r2SCAN gives LaPt [Cmcm] a plasma energy in r2SCAN of 5.33 eV, a resistivity at 300 K of a square wire 8 nm wide in r2SCAN of 22.5 μΩ cm, a phonon-limited resistivity at 77 K by Ziman's formula in r2SCAN of 3.98 μΩ cm, a Drude lifetime of the electrons at 300 K in r2SCAN of 9.4 fs, a rise of the phonon-limited resistivity with temperature at 300 K in r2SCAN of 0.341 % per K and a ratio of the highest to the lowest resistivity by direction of 1.84.

r2SCAN predicts that Mn2Au5 [C2/m] has a volume of 16.9 Å³/atom. When it is measured, the volume is 16.67 Å³/atom (diffraction).

G0W0 from r2SCAN predicts that HgGa4As4Se [R3m] (start: r²SCAN) has a least direct gap by G0W0 from r2SCAN of 0.99 eV and an excess of the least direct gap over the band gap by G0W0 from r2SCAN of 0.00 eV.

PBEsol predicts that Zr5Sn3 [P6_3/mcm] has a density of 7.63 g/cm³, an energy above competing phases of -23 meV/atom and a states at Fermi level of 0.51 per eV per atom.

r2SCAN gives double perovskite Ba2InSbO6 an energy of formation of -2.41 eV/atom.

AMSET without the carriers' screening of phonons (r2SCAN's bands fitted to HSE06's, with spin-orbit coupling) predicts that Sr4SeS3 [C2/m] has a share of polar phonons in the pure crystal's scattering of electrons at 300 K of 99 %, a ratio of the best axis's peak power factor with electrons at 300 K by AMSET to the worst axis's at that doping of 1.0, a peak power factor with electrons at 300 K by AMSET along the best axis of 4.6 μW/(cm K²), a conductivity with 10¹⁹ electrons per cm³ at 300 K by AMSET of 43 S/cm and a mobility with 10¹⁹ electrons per cm³ at 300 K by AMSET of 27 cm²/(V s).

HSE06 predicts that Ce7ZrO16 [P4/mmm] has a calculated band gap with spin-orbit coupling of 3.36 eV.

PBEsol predicts that VSb3O7 [P-1] has a net moment of 0.00 μB/atom.

HSE06 gives MgNiGe2O6 [R3] a calculated least direct gap of 4.97 eV and a calculated band gap with spin-orbit coupling of 4.85 eV.

r2SCANh predicts that Li2TeO4 [P4122] has a volume of 10.7 Å³/atom. As measured, it has a volume of 10.82 Å³/atom (diffraction).

r2SCAN predicts that LiNbO3-type FeInO3 has a calculated band gap of 1.83 eV.

r2SCAN predicts that Sr3CaN2Cl2 [Cm] has a volume of 22.0 Å³/atom.

PBEsol predicts that Sc2Ti2N3 [C2/m] has a logarithmic mean energy of the phonons that couple of 41.6 meV and a product of λ and the phonons' mean square energy of 693 meV².

phonons at Γ and the response to a field (r2SCAN) gives Ag2In2GeS6 [Cc] a static permittivity, as AMSET was given it of 10.2 and a polar phonon's effective energy of 22 meV.

Boltzmann equation in r2SCAN gives Y4TeS5 [C2/m] a share of the lattice thermal conductivity that is tunnelling between modes at 300 K by the Boltzmann equation in r2SCAN of 3.00 %, a ratio of the best direction's lattice thermal conductivity to the worst's at 300 K by the Boltzmann equation in r2SCAN of 3.46, a lattice thermal conductivity in its worst direction at 300 K by the Boltzmann equation in r2SCAN of 1.77 W/(m K), a mean width of the phonons, as a share of their frequency, at 300 K by the Boltzmann equation in r2SCAN of 1.40 % and a mean lattice thermal conductivity in r2SCAN at 300 K of 3.8 W/(m K).

Ziman's formula (on r2SCAN's electron-phonon coupling, with PBEsol's spin-orbit correction) gives HfAu3 [Pmmn] a rise of the phonon-limited resistivity with temperature at 300 K in r2SCAN, with any correction for spin-orbit coupling of 0.342 % per K.